Calculated properties

Q: What does DFT-r2SCAN give for O6 Pb1 Sr1 Ti2 (space group P4/mmm) ((001)-plane biaxial strain: +1%)?
A: The cell volume per atom is 12 Å³ per atom.

Task: estimate the Stillinger-Weber (force field) result for Cd4 Hg2 Se3 Te3 (space group P3m1).
Answer: bulk modulus 47 GPa

Q: What does SCC-DFTB (tight binding) give for hcp Ag (space group P63/mmc) (started as hcp)?
A: The cell volume per atom is 19 Å³ per atom.
When Ag (P63/mmc) is measured, the volume is 17.81 Å³/atom (diffraction).

Q: What does DFT-PBEsol give for an ultrathin sheet of Mo2 S3 Se1 (remark: doubtful)?
A: The E_vac − E_CBM is 3.8 eV.

Task: estimate the rev-vdW-DF2 result for CuGeO2 (space group P4mm) (at 1 GPa) (remark: doubtful: two programs disagree under rev-vdW-DF2).
Answer: average Fermi velocity 4.140 10⁵ m/s

Q: What does PET-OMAD-S+D3(BJ) (machine-learned potential) give for CsCl-type LiCl?
A: The energy relative to the rock-salt phase is 282.1 meV atom⁻¹.

Task: estimate the DFT-PBEsol result for Co1 O2 Pt1 (space group R-3m) (+2% [0001] uniaxial strain).
Answer: average Fermi velocity 5.880 10⁵ m/s, ΔE vs. the undeformed cell 6.510 meV atom⁻¹ and σ (uniaxial, tension positive) 10.64 GPa

Task: estimate the r2SCAN+D3(BJ) result for Se3 W1 (space group Pm-3m) (remark: doubtful).
Answer: average Fermi velocity 5.709 10⁵ m/s

Task: estimate the PET-MAD-S 1.6+D3(BJ) (machine-learned potential) result for Ga4Al3As7 (space group R3m) (R3m order with 43% unlike pairs).
Answer: cell volume per atom 22 Å³ per atom

Q: What does GFN1-xTB (tight binding) give for Mo1 Nb1 S3 Se1 (space group P3m1) (at 1 gigapascals) (remark: doubtful: it relaxed to a cell whose proportions differ from the given one's by over 8%)?
A: The density of states N(E) averaged over approximately EF ± 0.2 eV is 0.746 states/eV per atom.

Q: What does DFT-PBEsol give for Mn1 O1 (space group P4₂/mmc) (remark: not the ground state)?
A: The mass density is 5.425 g/cm³, the mean NN distance is 1.933 angstrom, the lattice parameter a is 2.944 angstrom, the c-axis length is 5.010 angstrom and the average distance from the Mn site to its 4 nearest neighbors is 1.933 angstrom.
As measured, Mn1 O1 (Fm-3m) has a density of 5.4 g/cm³ (given as specific gravity).

Q: What does SevenNet-l3i5 (machine-learned potential) give for MgSnO2 (space group P4mm) (remark: doubtful: it includes the strain energy of another functional's geometry)?
A: The enthalpy of formation is -1.8 eV atom⁻¹.